Computed values

We ran r2SCAN on Ba$_2$Sr$_5$Ca$_5$ (space group C2/m, no. 12) and found that its bulk modulus K is 13 GPa.
We ran r2SCAN+U on LiNiSnO$_4$ (space group Imma, no. 74) and found that its bulk modulus K is 115 GPa.
When Pd$_2$TlPb$_3$ (space group Fmm2, no. 42) is calculated with r2SCAN, the bulk modulus K is 71 GPa.
We ran r2SCAN on ZnGaON (space group Pmc2$_1$, no. 26) and found that its bulk modulus K is 160 GPa.
When ε-indium monoselenide is calculated with r2SCAN+rVV10, the bulk modulus K is 28 GPa. Experiment gives InSe (3-layer polytype, R3m) a bulk modulus of 35 GPa (ultrasonic measurement).
When A15 Ta$_3$Sn is calculated with r2SCAN+rVV10, the bulk modulus K is 195 GPa.
When Ni$_2$Mn$_3$O$_8$ (space group P6$_3$mc, no. 186) is calculated with r2SCAN+U, the bulk modulus K is 170 GPa.
We ran r2SCAN on WSiO5 (space group P4/n) and found that its bulk modulus K is 50 GPa.
When In$_3$Se$_2$S$_2$ (space group R$\bar{3}$m, no. 166) is calculated with r2SCAN, the bulk modulus K is 21 GPa.
We ran r2SCAN+rVV10 on Mg2SeS (space group R-3m) and found that its bulk modulus K is 74 GPa.
When Ti$_4$NbIn$_3$ (space group I4/mmm, no. 139) is calculated with r2SCAN, the bulk modulus K is 117 GPa.
We ran r2SCAN on Gd$_2$OsAg (space group P4/mmm, no. 123) and found that its bulk modulus K is 84 GPa.
When LaRh6Ge4 (space group P-6m2) is calculated with r2SCAN, the bulk modulus K is 190 GPa.
We ran r2SCAN+rVV10 on Ag2BeSnTe4 (space group I-4) and found that its bulk modulus K is 49 GPa.
When Ta$_2$Cr$_2$C$_3$ (space group C2/m, no. 12) is calculated with PBEsol, the bulk modulus K is 269 GPa.
When ZrSn$_2$S$_4$ (space group Pbam, no. 55) is calculated with r2SCAN+rVV10, the bulk modulus K is 22 GPa.
When Cs$_2$SmF$_5$ (space group Pnma, no. 62) is calculated with r2SCAN, the bulk modulus K is 36 GPa.
When Ba$_{15}$Cu$_8$CoO$_{24}$ (space group P1, no. 1) is calculated with r2SCAN+U, the bulk modulus K is 84 GPa.
We ran r2SCAN on BiMoO4 (space group P-1) and found that its bulk modulus K is 45 GPa.
When Sc$_4$GaS$_2$ (space group Cmcm, no. 63) is calculated with r2SCAN, the bulk modulus K is 91 GPa.
When BaBAsO$_5$ (space group P3$_1$21, no. 152) is calculated with r2SCAN, the bulk modulus K is 84 GPa.
When KSbP$_2$Se$_6$ (space group P2$_1$, no. 4) is calculated with r2SCAN+rVV10, the bulk modulus K is 19 GPa.
When HoTe$_3$ (holmium tritelluride) (space group Cmcm, no. 63) is calculated with r2SCAN+rVV10, the bulk modulus K is 47 GPa.
We ran PBEsol on Ta$_4$AlC$_3$ MAX phase and found that its bulk modulus K is 249 GPa. In experiments on it, the bulk modulus is 260 GPa.